First-principles data

| formula | symmetry | system | theory | result | measured |
|---|---|---|---|---|---|
| zinc-blende copper iodide | - | - | AFQMC on cohesion (against r2SCAN+rVV10) | auxiliary-field quantum Monte Carlo correction to the cohesive energy -0.11 eV/atom | - |
| CsGaCl4 | Cc | - | optB86b-vdW | average volume per atom 31.0 A^3/atom | CsGaCl4 (Pnma): volume = 32.73 Å³/atom (diffraction) |
| Ag₅Hg₂O₆ | C2/m, monoclinic | - | r2SCAN | maximum local magnetic moment 0.17 Bohr magnetons; μ_0M_s 0.07 T; magnitude of the spin polarization at the Fermi level 16 %; energy change from FM to the most stable non-FM ordering 0.0 meV per magnetic atom | - |
| LiFePO4 | Pnma | - | r2SCAN+U | net spin moment 0.00 μ_B/atom | saturation moment per atom = 0.6286 μB (orthorhombic olivine, single crystal, in a saturating field, 5 K, pulsed-field magnetization) |
| Ca₂N (dicalcium nitride) | R3̄m, rhombohedral | - | rev-vdW-DF2 | mass density 2.24 g cm⁻³; formation energy with respect to competing phases -75 meV/atom; electronic DOS g(EF) 0.31 per eV per atom | - |
| CsLi3Cd2Te4 | I-4m2 | - | mBJ | calculated offset of the smallest direct gap above Eg from the modified Becke–Johnson (mBJ) potential 0.00 eV | - |
| Mn₂OCl₂ | I4̄m2, tetragonal | - | r2SCAN+U | mass density 3.12 g cm⁻³; formation energy with respect to competing phases 90 meV/atom | - |
| SrCaFe₂O₆ | Cm, monoclinic | - | r2SCAN | formation energy -2.26 eV/atom | - |
| Li₂AgSb | F4̄3m, cubic | - | r2SCAN | mass density 5.59 g cm⁻³; formation energy with respect to competing phases -6 meV/atom; atomization energy per atom 2.65 eV/atom | - |
| Mn₂SeS | P6̄m2, hexagonal | - | r2SCAN | net spin moment 0.00 μ_B/atom | - |
| LaRhS₃ | Pnma, orthorhombic | - | PBE | net spin moment 0.00 μ_B/atom | - |
| cubic lanthanum cobalt oxide | - | - | PBE | mass density 7.26 g cm⁻³; formation energy with respect to competing phases 51 meV/atom; atomization energy per atom 5.90 eV/atom; electronic DOS g(EF) 1.06 per eV per atom | LaCoO3 (R-3c): density = 7280 kg/m³ (298 K, from lattice constants) |
| Na2Pd4Pt3S8 | Immm | gap: HSE06, wavelength: 2000, thickness: 500 | an independent-particle absorption spectrum (r2SCAN+rVV10, shifted to HSE06's gap) | calculated offset of the absorption edge above Eg 0.47 eV; polarization anisotropy of the absorption onset 0.62 eV; linear absorption coefficient at a wavelength of 2000 nm 0.00 per μm; maximum theoretical power conversion efficiency (PCE) of a solar absorber layer 500 nm thick 19.6 % | - |
| Sr₂ZnH₆ | Fm3̄m, cubic | - | HSE06 | calculated bandgap 2.29 eV | - |
| Ba(SCN)₂ (barium thiocyanate) | C2/c, monoclinic | - | HSE06 | calculated min. direct gap 5.14 eV | - |
| Li₄GeO₄ (lithium orthogermanate) | C2, monoclinic | - | a learned potential, on a structure that the potential relaxed and DFT didn't | MLIP-relaxed volume (no DFT relaxation) 9.54 A^3/atom; MLFF formation energy E_form of the MLFF-optimised structure without DFT re-optimisation -2.234 eV/atom; MLP-predicted formation energy with respect to competing phases for a structure relaxed by the MLP only, without DFT 49 meV/atom | Li4GeO4 (Cmcm): volume = 9.60 Å³/atom (diffraction) |
| CuSiO₂F₂ | P2₁/m, monoclinic | - | HSE06 | calculated min. direct gap 4.80 eV | - |
| KAuC2 | P4/mmm | - | r2SCAN | calculated bandgap 2.04 eV | - |
| RbMn₂I₃Br₂ | C2, monoclinic | - | HSE06 | calculated bandgap 4.62 eV | - |
| Cu₂Cr₅Se₈ | R3̄m, rhombohedral | - | r2SCAN+rVV10 | μ_0M_s 0.64 T; energy change from FM to the most stable non-FM ordering 25 meV per magnetic atom | - |
| Li3WO3F3 | P21/m | - | r2SCAN+rVV10 | bulk modulus B0 63 GPa | - |
| Cs2CdI4 | I-42m | - | r2SCAN+rVV10, under hydrostatic pressure | bulk modulus K under hydrostatic loading 9 GPa | - |
| NaMn₂AlO₆ | Cmcm, orthorhombic | - | r2SCAN+rVV10 | bulk modulus B0 81 GPa | - |
| LiNb3O6 | Immm | - | r2SCAN+D4 | average volume per atom 11.6 A^3/atom | - |
| CsGdMo₂O₈ | P3̄m1, trigonal | - | PBE | calculated bandgap 3.79 eV | - |
| BaSrZr₂N₄ | R3̄m, rhombohedral | - | r2SCAN | net spin moment 0.00 μ_B/atom | - |
| K₂PH₂ | Imm2, orthorhombic | - | r2SCAN | average volume per atom 24.0 A^3/atom | - |
| CaCo₃O₅ | Cmcm, orthorhombic | - | r2SCAN | maximum local magnetic moment 2.37 Bohr magnetons; μ_0M_s 0.00 T; energy change from FM to the most stable non-FM ordering -25 meV per magnetic atom | - |
| β-technetium trichloride | - | - | r2SCAN+rVV10 | average volume per atom 21.3 A^3/atom | volume = 21.35 Å³/atom (100 K, diffraction) |
| CaCo(TeO3)2 | P21/c | - | r2SCAN+U | average volume per atom 13.6 A^3/atom | - |
| PbGeTeS | P21/m | - | PBE | average volume per atom 27.8 A^3/atom | - |
| NbI₂ (niobium diiodide) | I4/mmm, tetragonal | - | r2SCAN+rVV10 | average volume per atom 41.6 A^3/atom | - |